[DFT-HSE06] CsHoCdTe3 (space group Cmcm, #63) (remark: 4f levels left out): computed Eg = 2.27 eV
[DFT-PBE] B2 FeRh (space group Pm-3m): mean atomic volume = 13.4 A^3/atom; vs lab value: volume = 13.41 Å³/atom (diffraction)